Simulation summary

MnV₂O₇ (C2), pH: 0 by a Pourbaix diagram (r²SCAN+U, with tabulated energies of ions and oxides) -> thermodynamic driving force for aqueous decomposition at pH 0 and a potential of 1.3 V 0.11 eV/atom, fraction of atoms, not counting oxygen and hydrogen, that pass into solution or the gas phase at pH 0 and a potential of 1.3 V 100 %, volume ratio of oxygen-containing solid products to the parent phase at pH 0 and 1.3 V 0.0